With HSEsol, we obtain for a sheet of SnSSe (P3m1, No. 156) (3 layers) (remark: doubtful) an ionization energy of 6.82 eV. Calculations on Co substituting for Mn (Co_{Mn}) in NaMnO2 (P2/c, No. 13) (1 in 8) with PBE yield a substitution energy of 2.33 eV. Calculations on La substituting for Sr (La_{Sr}) in SrPd5 (P6/mmm, No. 191) (1 in 6) with r²SCAN yield a substitution energy of -1.36 eV. With PBEsol, we obtain for CoZnTe2 (R3m, No. 160) a density of states within about 0.2 eV of the Fermi level of 0.669 states/eV per atom, a mean Fermi velocity of 3.506 10⁵ m/s, a spin polarisation near the Fermi level of -11.32 % and a largest spin moment on one atom of 1.248 μB. With PBEsol, we obtain for NbMoN2(11-20) surface (P-6m2, No. 187) (5.9 Å film) a mean distance to the nearest neighbour of 2.064 Å, a distance between the film's outermost nuclei of 4.343 Å and a shortest distance between two atoms of 2.017 Å. Calculations on Sb substituting for Se in a sheet of In2SeS (11.1% Sb) with PBEsol (remark: doubtful) yield a work function of 5.54 eV. Calculations on YMn6Sn4Ge2 (P6/mmm, No. 191) with r²SCAN (remark: doubtful: it includes the strain energy of another functional's geometry) yield an energy of formation of -0.23 eV/atom. With LDA, we obtain for HfZrS3Se (Cm, No. 8) (remark: doubtful: it includes the strain energy of another functional's geometry) an energy of formation of -1.70 eV/atom. With PBE, we obtain for a neutral O vacancy (V_{O}) (3-fold site) in monoclinic ZrO2 (P21/c, No. 14) (24-atom cell) a mean outward shift of the defect site's first shell of neighbours of -0.001 Å and a largest shift of a host atom of 0.090 Å. With LDA, we obtain for a sheet of VSnS2Se2 (C2/m, No. 12) (2 layers) a density of states within about 0.2 eV of the Fermi level of 0.552 states/eV per atom, a spin polarisation near the Fermi level of 13.95 % and a largest spin moment on one atom of 0.394 μB. Calculations on the (10-11) surface of CaMg2Sb2 (P-3m1) (10.6 Å film) with PBEsol yield an electron affinity of 3.99 eV. Calculations on Sc2Co2SnSi (Fmm2) with LDA yield a density of states within about 0.4 eV of the Fermi level of 0.939 states/eV per atom and a largest spin moment on one atom of 0.000 μB. Calculations on AlN (Fm-3m, No. 225) with PBE+D3 yield a volume of 8.3 Å³/atom. In the lab, AlN (P63mc) shows a volume of 10.43 Å³/atom (diffraction). Calculations on BaScGa8(010) surface (C2/m, No. 12) (9.2 Å film) with PBEsol yield a work function of 3.82 eV. With PBEsol, we obtain for YSc4AlInN7 (Cm, No. 8) a mean distance from In to its 6 nearest neighbours of 2.316 Å and a mean distance from Al to its 6 nearest neighbours of 2.169 Å. With PBE, we obtain for TaAl(11-20) surface (P-6m2, No. 187) (5.9 Å film) a mean distance to the nearest neighbour of 2.753 Å, a distance between the film's outermost nuclei of 4.137 Å and a shortest distance between two atoms of 2.722 Å. Calculations on CsGaS2-mC16(001) surface (C2/c, No. 15) (11.1 Å film) with HSE06 yield an electron affinity of 2.25 eV. With PBE, we obtain for InAlSe3 (R3c) (remark: doubtful: the gap is so narrow that the bands may be crossed or inverted) a theoretical band gap of 0.02 eV. With LDA, we obtain for AlCu(100) surface (C2/m, No. 12) (3.8 Å film) a density of states within about 0.2 eV of the Fermi level of 0.512 states/eV per atom. With SevenNet-0 (machine-learned potential), we obtain for the (010) surface of WZrSi2 (Pmc21) (5.0 Å film) a surface energy of 2.00 J/m2. Calculations on Co3B(010) surface (Pnma, No. 62) (9.8 Å film) with PBEsol yield a net moment of 0.92 μB/atom. With r²SCAN, we obtain for a neutral P vacancy (V_{P}) in cristobalite-type BPO4 (I-4, No. 82) (30-atom cell, from the pure elements) (remark: doubtful: it includes the strain energy of another functional's geometry) a defect formation energy of 16.70 eV. With PBEsol, we obtain for Li15Si4 (I-43d, No. 220) (remark: doubtful) a density of states within about 0.4 eV of the Fermi level of 0.246 states/eV per atom. With r²SCAN, we obtain for W4FeCoB4 (C2/m) a theoretical band gap of 0.00 eV. Calculations on Mo substituting for Nb in Li2NbBiO6 (R3) (1 in 4) with LDA (remark: doubtful: it includes the strain energy of another functional's geometry) yield a substitution energy of 2.06 eV. With PBE+D3(BJ), we obtain for a neutral Li interstitial (Li_{i}) in Mo2Se3Te (P3m1, No. 156) (24-atom cell) a theoretical widest gap near the Fermi level of 0.382 eV and a theoretical gap between filled and empty levels of 0.000 eV. Experiment gives Mo2Se3Te (alloy, P63/mmc) an optical gap of 1.42 eV (1 layer, photoluminescence peak). With PBE, we obtain for CdNiSe2(11-20) surface (R3m, No. 160) (4.1 Å film) a work function of 5.13 eV. With r²SCAN, we obtain for fcc Ir a Poisson's ratio (Hill average) of 0.242, a longitudinal speed of sound in a polycrystal of 5.582 km/s, a transverse speed of sound in a polycrystal of 3.257 km/s and an elastic Debye temperature of 443.3 K. When it is measured, the Poisson's ratio is 0.26, the longitudinal speed of sound is 5380 m/s (fcc, 293 K), the transverse speed of sound is 3.14 km/s (cubic, 0 K) and the Debye temperature is 420 K (cubic). With rev-vdW-DF2, we obtain for Sn substituting for In (site 2 of 3) in In3GaSbBi3 (Pmm2) (16.7% Sn) a density of states within about 0.4 eV of the Fermi level of 0.348 states/eV per atom. With SevenNet-l3i5 (machine-learned potential), we obtain for a neutral O vacancy (V_{O}) (6-fold site) in BaSrNb2O6 (P4/mmm, No. 123) (30-atom cell, from the pure elements) a defect formation energy of 5.91 eV. With HSE06@PBE, we obtain for beta-Ge3N4(0001) surface (P63/m, No. 176) (7.7 Å film) an electron affinity of 4.74 eV. Calculations on α-quartz SiO2(0001) surface (P3121, No. 152) (9.2 Å film) with PBEsol yield an electron affinity of 4.64 eV. In the lab, SiO2 (phase not stated) shows an electron affinity of 0.9 eV.